Calculated properties

r²SCAN gives La3CuO (Pnma) (spin-orbit: if heavy) an electrical resistivity due to phonon scattering at 300 K in the direction of highest conductivity (r²SCAN plus any spin-orbit coupling correction) of 127.94 uOhm cm, a maximum-to-minimum directional resistivity ratio from r2SCAN with any spin-orbit coupling correction of 1.37, a Ziman resistivity ρe-ph at T = 77 K (r²SCAN plus SOC correction, if any) of 31.67 uOhm cm, a phonon-limited TCR at 300 K (r2SCAN, including any SOC correction) of 0.345 % per K, a r2SCAN Drude scattering time τ of electrons at 300 K, including any SOC correction of 7.7 fs and an unscreened plasma frequency (r2SCAN, spin-orbit corrected where applicable) of 2.06 eV.

Boltzmann equation in the hybrid HSE06 predicts that gallium(II) sulfide (Pnnm) (temperature: 300) has an average lattice thermal conductivity at 300 K (HSE06) of 10.9 W/(m K), a HSE06 Boltzmann-transport lattice thermal conductivity κl along the poorest-conducting direction at 300 K of 6.59 W/(m K), a κL anisotropy (max/min) at 300 K from the HSE06 phonon BTE of 2.01, an average phonon linewidth as a percentage of frequency at 300 K from a BTE calculation at the HSE06 level of 1.49 % and a HSE06 BTE fraction of phonon thermal conductivity arising from intermode tunneling at 300 K of 1.15 %. When GaS (P63/mmc) is measured, the thermal conductivity is 10 W/(m K) (single crystal, in the basal plane, 295 K, steady-state heat flow).

r²SCAN+rVV10 gives ZnGaSnAs3 (C2221) a formation enthalpy of -0.31 eV/atom.

r²SCAN+U, with HSE06's ε∞ gives MnVO3 (Cc) a static dielectric constant ε0 of 32.8.

r²SCAN+U predicts that CuZnAsO4 (P31) has a volume of 14.2 Å³ per atom.

r²SCAN+U predicts that La2NpO4S (R-3m) has a bulk modulus B0 of 129 GPa.

HSE predicts that Cr2MoCN2 (P63/mmc) has a calculated energy gap of 0.43 eV.

r²SCAN+U gives Y5Mo2O12 (C2) a ρ_calc of 5.48 g/cm³ and an E_hull (compound itself excluded from the hull) of -6 meV per atom.

r²SCAN predicts that SrCaVMoO6 (Pc) has a total magnetic moment per atom of 0.00 μ_B/atom.

r²SCAN gives CoBe4Al (F-43m) a formation enthalpy of -0.33 eV/atom.

HSE gives LiCo4GaO8 (F-43m) (temperature: 300) a lattice thermal conductivity along the most conductive direction at 300 K from the Boltzmann transport equation with HSE06 of 80.95 W/(m K), a κL,avg (300 K, isotopically pure, BTE, HSE06) of 82.18 W/(m K), a 4-phonon scattering normalised by total scattering for heat-transporting modes at 300 K (phonon Boltzmann equation, HSE06 hybrid DFT) of 1.8 %, a MFP below which phonons contribute 50% of κ_lat at 300 K (HSE06, BTE) of 248.9 nm, an a-axis lattice thermal conductivity at 300 K (BTE, HSE06) of 80.95 W/(m K) and a lattice thermal conductivity along the b axis at 300 K from the Boltzmann transport equation with HSE06 of 80.95 W/(m K).

r²SCAN gives an Al2Zr2GeO6(BO3)2(10-3) slab (C2) a surface formation energy of 1.30 J/m².

phonons at Γ and the response to a field (r²SCAN) gives Y5ScN6 (C2/m) a static permittivity entered in the AMSET transport calculation of 110.9 and an effective polar optical phonon energy of 66 meV.

r²SCAN predicts that Al3BC (P63/mmc) has a volume of 12.1 Å³ per atom.

r²SCAN+rVV10 gives Cs2W3Mo3Te6 (P-6) a calculated lowest direct bandgap of 0.41 eV.

r²SCAN gives BeAl2SiO6 (P-1) a bulk modulus B0 of 212 GPa.